When MoSrO₃ in Ibam is calculated with HSE, the calculated energy band gap is 1.17 eV.

When ScNpTiO6 in P42nm is calculated with HSE, the calculated energy band gap is 3.03 eV.

When Na₂NbO₆As in C2/c is calculated with HSE, the calculated energy band gap is 5.00 eV.

When Mn₂PbTl₃Cl₉ in P3̄m1 is calculated with HSE, the calculated energy band gap is 4.30 eV.

We ran HSE on UHSe₂ in R3m and found that its calculated energy band gap is 1.82 eV.

We ran r²SCAN on RuAsSe in P2₁/c and found that its calculated energy band gap is 0.72 eV.

When TlCl3 in C2/m is calculated with HSE, the calculated energy band gap is 3.31 eV.

We ran HSE on LaSbOTe₂ in P4/nmm and found that its calculated energy band gap is 0.00 eV.

When Ga₂Mg₃Cl₈ in C2/m is calculated with HSE, the calculated energy band gap is 4.93 eV.

We ran HSE on LiEu₂CN₂I₃ in Fd3̄m and found that its calculated energy band gap is 3.26 eV.

We ran r²SCAN on HfMnRuRh in F-43m and found that its calculated energy band gap is 0.00 eV.

When CoAs₂F₁₂ in P1̄ is calculated with r2SCAN+U+rVV10, the calculated energy band gap is 4.11 eV.

We ran GW (G0W0 from r2SCAN) on PdCa₆O₈ in Fm3̄m and found that its calculated energy band gap is 3.71 eV.

When CeCl₃·7H₂O in P1̄ is calculated with HSE, the calculated energy band gap is 4.76 eV.

When BeFrF₃ in Pnma is calculated with r²SCAN, the calculated energy band gap is 7.03 eV.

When SiS2-type BeI₂ is calculated with HSE, the calculated energy band gap is 4.78 eV.

Experiment gives CdI2 (4-layer polytype, P-3m1) a band gap of 3.1 eV (film, 150 nm, 295 K, optical absorption). When CdI₂ in P3̄m1 is calculated with HSE, the calculated energy band gap is 3.19 eV.

We ran HSE on SnPd₂Si in Pmn2₁ and found that its calculated energy band gap is 0.00 eV.

When S₂₄AsBr₃ in R3m is calculated with r2SCAN+rVV10, the calculated energy band gap is 2.44 eV.

We ran HSE on U₃Tl₂CsS₈ in Cm and found that its calculated energy band gap is 1.50 eV.

We ran r²SCAN on BaCu₂Te₂O₆Cl₂ in P2₁ and found that its calculated energy band gap is 1.31 eV.

When CuTlFrF₆ in Imma is calculated with HSE, the calculated energy band gap is 3.10 eV.

We ran HSE on IrMnCeO₆ in P3̄1c and found that its calculated energy band gap is 0.37 eV.

When InBeF₃ in Pnma is calculated with r²SCAN, the calculated energy band gap is 2.62 eV.

We ran r2SCAN+rVV10 on Cs₂SeS₄ in C2/m and found that its calculated energy band gap is 1.63 eV.

When AgEuP in P6₃/mmc is calculated with HSE, the calculated energy band gap is 0.00 eV.

We ran HSE on ZrPbGeO₅ in C2/c and found that its calculated energy band gap is 4.32 eV.

When NpNiBaO₆ in C2 is calculated with HSE, the calculated energy band gap is 2.47 eV.

When PbCaK₂F₆ in P2₁/c is calculated with r²SCAN, the calculated energy band gap is 5.52 eV.

When TiP₂O₇ in P2₁/c is calculated with HSE, the calculated energy band gap is 4.64 eV.

When Ga₃Zn₅ in P4/mmm is calculated with r²SCAN, the calculated energy band gap is 0.00 eV.

We ran r²SCAN on Ca2Cu2Ge3 in Cmcm and found that its calculated energy band gap is 0.00 eV.